First-principles data

| Compound | Space group | Case | lab value | Theory | Remark | Result |
|---|---|---|---|---|---|---|
| ordered Ga<sub>0.5</sub>Al<sub>0.5</sub>P<sub>0.5</sub>Sb<sub>0.5</sub> | #10 | - | - | PET-OMat-S+D3(BJ) (machine-learned potential) | - | E<sub>form</sub> -0.01 eV/atom |
| ZrTiN | C2/m | (001) surface, 4.9 Å film | - | DFT (PBEsol) | - | calculated band gap 0.00 eV |
| SrIrIn<sub>6</sub> | #51 | Sr<sub>In</sub><sup>×</sup> (site 1 of 5), calculated in a cell of 32 atoms | - | r2SCAN meta-GGA | - | largest displacement magnitude among host-lattice atoms 0.250 angstrom |
| VW | #227 | C<sub>i</sub><sup>×</sup>, calculated in a cell of 32 atoms | - | r²SCAN+SOC | - | N(E) within ~0.4 eV of E<sub>F</sub> 0.835 states/eV per atom |
| CuIn<sub>2</sub>SbSe<sub>2</sub> | #22 | - | - | HSE06 hybrid DFT | - | calculated band gap 0.24 eV |
| Ni<sub>3</sub>Fe(11-20) slab | #166 | 4.9 Å slab | - | r2SCAN meta-GGA | - | work function Φ 4.27 eV |
| Pd3NiSi4 | Pm | neutral Si vacancy (site 3 of 4), 32-atom cell, from the pure elements | - | AM05 | doubtful: it includes the strain energy of another functional's geometry | formation enthalpy 1.35 eV |
| 1T-niobium disulfide | - | - | NbS2 (P-3m1): a = 3.42, c = 5.938 Å (film, 293 K, synchrotron powder XRD) | r²SCAN+D3(BJ) | - | lattice constant a 3.369 angstrom; c lattice constant 5.876 angstrom |
| Sc<sub>3</sub>Ni<sub>8</sub>Sn | #8 | Sc<sub>Ni</sub><sup>×</sup> (site 2 of 4), calculated in a cell of 36 atoms | - | DFT-LDA | - | N(E) within ~0.4 eV of E<sub>F</sub> 0.820 states/eV per atom |
| TaMo2C2 | P4/mbm | - | - | rSCAN | doubtful: it includes the strain energy of another functional's geometry | E<sub>form</sub> 0.15 eV/atom |
| Be<sub>2</sub>SnPbPAs<sub>3</sub> | #1 | - | - | HSE06 hybrid DFT | - | E<sub>form</sub> -0.18 eV/atom |
| FeCo<sub>3</sub>Ga<sub>4</sub> | #123 | - | - | DFT (PBEsol) | - | N(E) within ~0.4 eV of E<sub>F</sub> 0.685 states/eV per atom; spin polarization ratio near the Fermi energy -9.88 %; Hill shear modulus 95.63 GPa; E<sub>Hill</sub> 247.6 GPa; second-order elastic constant C<sub>11</sub> 281.7 GPa; second-order elastic constant C<sub>12</sub> 167.4 GPa |
| V<sub>4</sub>GaSiN<sub>2</sub> | #187 | Mn<sub>V</sub> (site 1 of 2), substituted fraction x = 1/16 | - | r2SCAN meta-GGA | doubtful | N(E) within ~0.4 eV of E<sub>F</sub> 0.674 states/eV per atom; spin polarization ratio near the Fermi energy -12.83 % |
| MgZn<sub>2</sub>WO<sub>6</sub> | #146 | H<sub>i</sub><sup>×</sup>, 40-atom cell, μ<sub>i</sub> = μ<sub>i</sub>(pure element) | - | optB88-vdW | doubtful: it includes the strain energy of another functional's geometry | formation enthalpy 1.05 eV |
| Ru<sub>2</sub>PtNiAl<sub>4</sub> | #166 | - | - | r²SCAN+rVV10 | - | N(E) within ~0.2 eV of E<sub>F</sub> 0.364 states/eV per atom |
| Pb4CdS3Se2 | I4mm | (100) surface, 4.2 Å film | - | TPSS | doubtful: it includes the strain energy of another functional's geometry | surface formation energy 0.19 J m-2 |